[r²SCAN] radium bismuth scandium oxide Ra2BiScO6 (Fm-3m, #225): V/N = 15.2 A^3/atom
[r²SCAN] Y-Mo-Ga compound YMo2Ga2 (I4/mmm, #139): V/N = 18.1 A^3/atom
[r²SCAN+rVV10] ReOBr4 (I4/m, #87): V/N = 25.5 A^3/atom
[r²SCAN] palladium tin arsenide Pd3Sn2As (Cmc21, #36): V/N = 18.9 A^3/atom
[r²SCAN] AuTi4N2S (P-6m2): V/N = 12.7 A^3/atom
[r²SCAN] In2Ti6Si2O(PO4)12 (R-3, #148): V/N = 13.2 A^3/atom
[r²SCAN] Mg3Ag2Au (P-3m1): V/N = 17.8 A^3/atom
[r²SCAN] Ni3SiS4 (C2): V/N = 16.6 A^3/atom
[r²SCAN+rVV10] CrPSe3S (C2/m, #12): V/N = 22.9 A^3/atom
[r²SCAN] Ca-Mg-Al compound Ca3Mg2Al9 (Immm, #71): V/N = 21.3 A^3/atom
[r²SCAN] HfCu4Al8 (I4/mmm): V/N = 14.4 A^3/atom
[r²SCAN] La-Ni-Sn compound LaNi5Sn (P63/mmc, #194): V/N = 14.8 A^3/atom
[r²SCAN] lithium lead protactinium sulfide Li3Pb2PaS6 (C2/m, #12): V/N = 22.7 A^3/atom
[r²SCAN] Ba-Ni-Pt compound Ba6NiPt (P-31c, #163): V/N = 49.0 A^3/atom
[r²SCAN] vanadium chromium boride V2CrB2 (P4/mbm, #127): V/N = 9.4 A^3/atom
[r²SCAN] Mg-Zr-Zn-Ga compound MgZrZnGa (Pmmm, #47): V/N = 17.7 A^3/atom
[r²SCAN+U] Pb2Cu(PO4)2 (C2/m, #12): V/N = 14.7 A^3/atom
[r²SCAN] Hf-Ta-Cr compound HfTa3Cr8 (P3m1, #156): V/N = 13.9 A^3/atom
[r²SCAN] Y-Ni-Cu compound YNi2Cu (R-3m, #166): V/N = 15.9 A^3/atom
[r²SCAN+rVV10] potassium uranium zirconium selenide K4U3ZrSe8 (R-3m, #166): V/N = 28.8 A^3/atom
[r²SCAN] Sr-Cu-Al compound SrCu3Al2 (Cmcm, #63): V/N = 17.9 A^3/atom
[r²SCAN] Ti-Ga-Sn compound Ti12Ga3Sn (Pmmm, #47): V/N = 16.7 A^3/atom
[r²SCAN+rVV10] rubidium europium sulfide RbEuS2 (R-3m, #166): V/N = 28.5 A^3/atom; vs measured: volume 28.12 Å³/atom (293 K, diffraction)
[r²SCAN] CuZnP2O7 (P-1, #2): V/N = 11.2 A^3/atom